First-principles data

When MgNi3PdAg4 [Imm2] is calculated with r2SCAN, the ρ$_{calc}$ is 9.259 g/cc, the average distance from each atom to its closest neighbor is 2.599 angstrom, the a-axis length is 3.840 angstrom, the lattice parameter b is 8.314 angstrom, the unit cell dimension c is 8.294 angstrom and the mean interatomic distance between palladium and its 12 nearest neighbouring atoms is 2.733 angstrom.
When a Ga substitutional on Sn in CdSnS$_2$ (cadmium tin sulfide) [P4/mmm] (1 in 8) is calculated with rVV10, the energy of substitution is 0.10 eV.
When TaIr4Al5 [P4/mmm] is calculated with PBEsol, the min. optical phonon freq. at Γ (imag. as negative) is 63.71 cm⁻¹.
In the lab, BiInO3 (Pna21) shows a volume of 13.99 Å³/atom (diffraction). When orthorhombic perovskite bismuth indate [Pna2$_1$] is calculated with PBEsol, the atomic volume is 14.0 A^3/atom.